Simulation summary

- Ca₂PdSi (space group P2₁/m, monoclinic): DFT (r2SCAN) volume 24.7 Å3/atom
- RbAg₃Te₂ (space group C2/m, monoclinic): DFT (r2SCAN) volume 29.0 Å3/atom [experimental value: volume = 28.47 Å³/atom (diffraction)]
- SrMnSeO₆ (space group P312, trigonal): r²SCAN+U volume 12.6 Å3/atom
- Fe2P3O10 (space group P21/m): r²SCAN+U volume 11.6 Å3/atom